Computed values

## LaKO2 in P6_3/mmc
HSE06 results
calculated largest energy gap near the Fermi level: 5.272 eV
calculated energy gap between occupied and unoccupied states: 5.272 eV

## Rh3CuAl4 in Pmmm
LDA results
electronic density of states near the Fermi level (within about 0.4 eV): 0.363 states/eV per atom

## barium metatantalate in P-31m, (10-11) slab, t_film = 10.7 Å
GGA-PBEsol results
E_vac − E_CBM: 2.8 eV

## FeIrCaGe2 in I-4m2
GGA-PBEsol results
mean atomic volume: 17 A^3/atom

## Sn2Cd2Ag3CuSe8 in C2
GGA-PBEsol results
mean bond length at the Cu site for 4-fold coordination: 2.398 angstrom
mean bond length at the Ag site for 4-fold coordination: 2.590 angstrom

## Y4N2S2Se in C2/m, (010) slab, t_film = 5.7 Å
HSE06 results
ionization potential (IP): 4.6 eV

## NbTa4Ti3C4 in P3m1, Hf(Nb) defect, substituted fraction x = 1/4
r²SCAN results
lattice parameter a: 3.096 angstrom
length of lattice vector c: 19.76 angstrom
⟨d_NN⟩ (dopant site, 3-fold coordination): 2.253 angstrom
volume change per atom: 0.479 %

## VZnO3 in Pnma, (001) slab, t_film = 5.0 Å
r²SCAN results
specific surface energy: 1.1 J/m2

## orthorhombic nickel diselenide, (100) slab, t_film = 12.1 Å
r²SCAN results
specific surface energy: 0.7 J/m2

## SnNbTi2 in Fm-3m, As(Sn) defect, substituted fraction x = 1/8
GGA-PBEsol results
electronic density of states near the Fermi level (within about 0.4 eV): 0.739 states/eV per atom

## Sc4AsSe4 in I4/m, (110) slab, t_film = 6.0 Å
GGA-PBEsol results
electronic density of states near the Fermi level (within about 0.2 eV): 0.609 states/eV per atom

## AlPtU in P-62m
SOGGA results
electronic density of states near the Fermi level (within about 0.4 eV): 1.799 states/eV per atom
spin polarization near E_F: 63.84 %
largest single-site spin moment (m_max): 1.817 Bohr magnetons
experiment: ordered moment = 1.16 μB (for U, 2 K, polarized neutron diffraction)

## ordered Cd0.25Zn0.75O in I-42m, Sb(Cd) defect, substituted fraction x = 1/4
r²SCAN results
remark: doubtful
substitution energy: 2.0 eV

## ordered In0.5Ga0.5AlBP3 in P1
r²SCAN results
crystal density: 3.448 g/cm3
average nearest-neighbor distance: 2.131 angstrom
lattice parameter a: 6.402 angstrom
b-axis length: 6.411 angstrom
length of lattice vector c: 6.449 angstrom
mean bond length at the In site for 4-fold coordination: 2.496 angstrom

## CrLiSe2, film, in (11-20) orientation,, ≈7-Å-thick layer, film plane {110} in the underlying cubic frame, outermost Li exchanged for K
WC results
work function φ: 3.1 eV

## aluminum diboride in P6/mmm, Ir(Al) defect, substituted fraction x = 1/24
LDA results
remark: doubtful: it includes the strain energy of another functional's geometry
substitution energy: 0.9 eV